Computed values

PtFr2Po2 (Immm, no. 71) was studied in r2SCAN+rVV10, where its mean atomic volume equals 41.3 Å³ per atom.
IrCo3Fe4 (P4/mmm, no. 123) was studied in r²SCAN, where its nearest-neighbour Fe–Co distance equals 2.47 Å and its nearest-neighbour Fe–Ir distance equals 2.53 Å.
Zn2Ga4Sn (C2/m) was studied in r²SCAN, where its interband part of Im ε(ω) at a photon energy of 3 eV equals 7.8 and its interband part of Im ε(ω) at a photon energy of 5 eV equals 1.6.
Within r2SCAN+rVV10, YTb3Na4Se8 (R-3m, no. 166) is found to have a density of states effective mass for electrons of 1.3 m_0, a conduction band effective density of states Nc at 300 K of 3.6e+19 per cm³, an energy offset of the second conduction band from the first of 0.00 eV, an effective hole mass of 0.79 m_0, a hole density-of-states effective mass of 1.5 m_0 and a valence band effective density of states Nv at 300 K of 4.6e+19 per cm³.
Within r2SCAN+U, U2CeO6 (Immm, no. 71) is found to have an abs(m_spin) on Ce (SOC) of 0.46 μB, an abs(m_spin) on U (SOC) of 1.44 μB and a net spin magnetisation including spin-orbit coupling of 3.78 μB per formula unit.
Sb6O5F8 (P1, no. 1) was studied in r2SCAN+SOC, where its bandgap (r2SCAN, SOC included) equals 3.56 eV.
Within r²SCAN, Al10Pd2Ca (Cmcm, no. 63) is found to have a free-carrier plasma frequency of 3.80 eV, an RMS Fermi velocity of 5.25 ×10⁵ m/s, a product of electrical resistivity ρ and carrier mean free path λ of 19.5 ×10⁻¹⁶ Ω m², a minimum plasma frequency of 2.70 eV, a maximum plasma frequency of 4.48 eV and a ρ0λ along the best axis of 14.7 ×10⁻¹⁶ Ω m².
Within r²SCAN, KVO2(IO3)2·H2O (P212121, no. 19) is found to have an a-axis hole mass mh,a of 5.6 m_0, an effective mass of holes in the b direction of 22 m_0 and a hole effective mass along the c axis of 44 m_0.
Within r2SCAN+U+rVV10, NH4CoPO4·H2O (Pmn21) is found to have a hole density-of-states effective mass of 4.9 m_0, a valence band effective density of states Nv at 300 K of 2.7e+20 per cm³ and a separation of the two highest valence bands in the VBM spin channel of 0.48 eV.
PtRbH2Cl8 (P-1, no. 2) was studied in r2SCAN+rVV10, where its energy above the convex hull equals 72 meV per atom, its E_coh equals 2.72 eV per atom, its mass density equals 3.31 g/cm^3 and its formation energy per atom including spin-orbit coupling equals -0.878 eV per atom.
Within r2SCAN+rVV10, C12H15N7O2 (P21/m) is found to have a N 2p electron count per atom (filled states) of 3.4 and a band center ε_2p − E_VBM of occupied N states of -4.88 eV.
Al3CoHf3Si2 (P-62m, no. 189) was studied in r²SCAN, where its orbital-resolved DOS at EF for Hf 5d (eV⁻¹ per Hf atom) equals 0.79, its orbital-resolved DOS at EF for Co 3d (eV⁻¹ per Co atom) equals 0.55, its orbital-resolved DOS at EF for Al 3p (eV⁻¹ per Al atom) equals 0.13 and its orbital-resolved DOS at EF for Si 3p (eV⁻¹ per Si atom) equals 0.068.
RuCoYSi2 (I-4m2, no. 119) was studied in r²SCAN, where its mean atomic volume equals 15.5 Å³ per atom.
CeCo4B4-type Rh4LuB4 was studied in r²SCAN, where its orbital-resolved DOS at EF for Lu 5d (eV⁻¹ per Lu atom) equals 0.52, its orbital-resolved DOS at EF for Lu 4f (eV⁻¹ per Lu atom) equals 0.002, its orbital-resolved DOS at EF for Rh 4d (eV⁻¹ per Rh atom) equals 0.53 and its orbital-resolved DOS at EF for B 2p (eV⁻¹ per B atom) equals 0.25.
Within r²SCAN, PuPaRb2O6 (P4/mmm, no. 123) is found to have a mean atomic volume of 16.3 Å³ per atom.
Sr2CuPtO6 (P21/c) was studied in r2SCAN+U, where its free-carrier plasma frequency equals 1.02 eV, its RMS Fermi velocity equals 1.24 ×10⁵ m/s, its product of electrical resistivity ρ and carrier mean free path λ equals 64.1 ×10⁻¹⁶ Ω m², its minimum plasma frequency equals 0.91 eV, its maximum plasma frequency equals 1.11 eV and its ρ0λ along the best axis equals 55.2 ×10⁻¹⁶ Ω m².
Zn5Ag5La2 (Pmmm, no. 47) was studied in r²SCAN, where its interband part of Im ε(ω) at a photon energy of 0.5 eV equals 90, its interband part of Im ε(ω) at a photon energy of 0.75 eV equals 60, its interband part of Im ε(ω) at a photon energy of 1 eV equals 37, its interband part of Im ε(ω) at a photon energy of 1.25 eV equals 24, its interband part of Im ε(ω) at a photon energy of 1.5 eV equals 20 and its interband part of Im ε(ω) at a photon energy of 2 eV equals 15.
SrBa2Li4As4 (Immm, no. 71) was studied in r²SCAN, where its nearest-neighbour As–As distance equals 2.51 Å, its nearest-neighbour Li–Li distance equals 2.73 Å, its nearest-neighbour Li–As distance equals 2.78 Å, its nearest-neighbour Sr–As distance equals 3.21 Å and its nearest-neighbour Li–Ba distance equals 3.25 Å.
N2H8NaInF6 (Fm-3m, no. 225) was studied in HSE, where its computed bandgap equals 7.58 eV.
Within r²SCAN, Fe2TbGe2 (I4/mmm, no. 139) is found to have a shear modulus of 58.1 GPa, a Young modulus of 149 GPa, a Poisson ratio (ν) of 0.28, a mass density of 8.26 g/cm^3, a hydrostatic bulk modulus of 114 GPa and a universal elastic anisotropy index of 0.32.
Within r2SCAN+rVV10, C4H6AgF6N2Sb (P21/c) is found to have a mean atomic volume of 12.0 Å³ per atom. In the lab, C4H6AgF6N2Sb (P21/c) shows a volume of 12.90 Å³/atom (100 K, diffraction).
Within r2SCAN+rVV10, C20H12FIO2S (P-1) is found to have a Bader volume averaged over C sites of 10.5 Å3, a Bader volume averaged over H sites of 6.5 Å3, a Bader volume averaged over O sites of 16.0 Å3, a Bader volume averaged over S sites of 14.0 Å3, a Bader volume averaged over I sites of 50.2 Å3 and a Bader volume averaged over F sites of 16.1 Å3.
Within r²SCAN, GaZr2 (P-62m, no. 189) is found to have a nearest-neighbour Zr–Ga distance of 2.75 Å.
SnMgLaCa (F-43m, no. 216) was studied in r²SCAN, where its optical dielectric constant (real part, 633 nm) equals 5.2 and its absorptive part ε2 of the complex permittivity for 633 nm light equals 18.
Fe9Mo2Hf (R-3m, no. 166) was studied in r²SCAN, where its total DOS at the Fermi energy calculated with SOC equals 0.55 per eV per atom.
Fe2ZrAl (Fm-3m) was studied in r²SCAN, where its mean atomic volume equals 14.8 Å³ per atom.
Within r²SCAN, ZnRuCoV (F-43m, no. 216) is found to have a perceptual lightness L* of 84, a colour parameter a* of 1, a b* coordinate in CIELAB colour space of -3 and a C* value in CIELAB color space of 3.
Within r²SCAN, Pt2MnMo (P4/mmm, no. 123) is found to have a Mo 4d electron count per atom (filled states) of 5.2, an occupied Mo 4d band center relative to the Fermi level of -2.96 eV, a Mn 3d electron count per atom (filled states) of 5.5, an occupied Mn 3d band center relative to the Fermi level of -3.44 eV, a Pt 5d electron count per atom (filled states) of 8.9 and an occupied Pt 5d band center relative to the Fermi level of -4.16 eV.
PdP4 (P21/c, no. 14) was studied in r²SCAN, where its volume-normalised absorption cross-section of a small spherical particle in water over 400–700 nm equals 12 μm²/μm³ and its volume-normalised absorption cross-section of a small spherical particle in water over 700–1350 nm equals 9.3 μm²/μm³.
Ca2PtZn6 (P-3m1) was studied in r²SCAN, where its total DOS at the Fermi energy calculated with SOC equals 0.37 per eV per atom and its binding energy per atom relative to free atoms (SOC included) equals 2.43 eV per atom.
OsSb2 (osmium diantimonide) (Pnnm, no. 58) was studied in r²SCAN, where its computed bandgap equals 0.50 eV. Experimentally, it has a band gap of 0.2 eV.
BaCuSbSe3 (Pbam) was studied in HSE, where its computed bandgap equals 1.60 eV.